Calculated properties

In the lab, unstrained CuCl (P63mc) shows a volume of 21.25 Å³/atom (diffraction). copper(I) chloride in I41/amd, No. 141 (uniaxial strain ∥ [100]: +2.4%) was studied in PET-MAD-S 1.6 (machine-learned potential), where its volume equals 21.0 Å³ per atom.
When Al (Fm-3m) is measured, the volume is 16.41 Å³/atom (diffraction). dhcp Al in P63/mmc was studied in DFT (PBEsol), where its volume equals 16.2 Å³ per atom.
MnCu2SiO5 in P4/nmm, No. 129 was studied in PBE+U, where its theoretical gap between filled and empty bands at the mesh's k-points, which can be wider than the band gap (0 if under 0.1 eV) equals 0.00 eV.
Within rev-vdW-DF2, Mo2Re2SSe7 in P3m1 is found to have a formation energy of -0.44 eV per atom.
Within DFT (PBEsol), ordered Mg0.5Zn0.5Te in R3m, No. 160 (under 0.5 GPa pressure) is found to have a change in volume of -1.120 %.
Measurements on CsPbBr3 (Pm-3m) find a volume of 40.45 Å³/atom (diffraction). cubic perovskite cesium lead bromide was studied in PET-OMAD-S+D3(BJ) (machine-learned potential), where its volume equals 38.9 Å³ per atom.
In the lab, Sr3Fe2O6 (I4/mmm) shows a formation enthalpy of -684.6 kcal/mol (298 K). Within DFT-LDA, Sr3Fe2O6 in I4/mmm, No. 139 is found to have a formation energy of -2.51 eV per atom.
Within GW (G₀W₀@PBE), YAl3N4 in Pm, No. 6 (in the unit cell of InAl3N4) is found to have a theoretical band gap of 3.54 eV.
SrCd2Ge2 in I4/mmm, No. 139 was studied in r2SCAN meta-GGA, where its formation energy equals -0.36 eV per atom.
La2PtIn5Ga5 in I-4m2 was studied in r2SCAN meta-GGA, where its formation energy equals -0.47 eV per atom.
Within DFT (PBEsol), ordered Mg0.5Cd0.5S in R3m, No. 160 ((0001) in-plane biaxial strain of -1%) (remark: without LO-TO splitting) is found to have a highest zone-center phonon of 339 cm⁻¹.
ordered Ta0.5Nb0.5P in Imm2, No. 44 was studied in DFT-LDA, where its bulk modulus equals 218 GPa.